Computed values

Crystal & Symmetry & System & Method & Remark & Result & experiment \\
\hline
InHf$_5$N$_6$ & C2/m & - & GGA-PBE & - & density of states within about 0.4 eV of the Fermi level 0.252 states/eV per atom & - \\
MgAs$_2$O$_6$ & Cmmm & - & GGA-PBEsol & doubtful: the gap is so narrow that the bands may be inverted & electron effective mass 0.21 electron masses & - \\
Mn$_2$Ge$_2$Se$_2$TeS & Pm & - & optB88-vdW & not the ground state & largest spin moment on one atom 4.539 μB & - \\
Sr$_4$GeBr$_4$ & P-43m & at the lattice parameters of Ca$_4$GeBr$_4$ & GGA-PBEsol & - & computed smallest direct gap 0.223 eV & - \\
Ag$_8$YK & C2/m & under biaxial strain of -3% in the (001) plane & GGA-PBE & doubtful & energy relative to the unstrained cell 3.987 meV/atom & - \\
NiPtFeMo & P4mm & - & LAK & - & magnetic moment 1.0 μB per atom & - \\
AlIn$_5$N$_6$ & Cm & +1.5% [100] uniaxial strain & GGA-PBEsol & - & volume 15 Å³ per atom & - \\
AlGa$_5$N$_6$ & P31m & +1% [11-20] uniaxial strain & PET-OMat-S (machine-learned potential) & - & energy relative to the unstrained cell 1.139 meV/atom; uniaxial stress, positive in tension 3.077 GPa & - \\
PbI$_2$ & - & sheet, ε$_{biax}$ = -1% in plane & GGA-PBE & - & energy relative to the unstrained cell 0.778 meV/atom; mean in-plane stress, positive in tension -0.187 N/m & - \\
Ga$_3$P$_2$Sb & P2/m & at the lattice parameters of Ga$_3$As$_2$Sb & r2SCAN meta-GGA & - & computed band gap 0.0 eV & Ga3P2Sb (alloy, F-43m): band gap = 1.65 eV (film) \\
Hf3ZrN4 & Cmmm & - & GGA-PBE & - & elastic Debye temperature 519.4 K & - \\
Hg$_6$TeS$_2$Se$_3$ & C2 & - & GGA-PBEsol & - & density 7.888 g/cm³; mean distance to the nearest neighbour 2.601 Å; lattice constant a 13.68 Å; lattice constant b 6.123 Å; lattice constant c 8.644 Å; β of the conventional cell 108.4 ° & - \\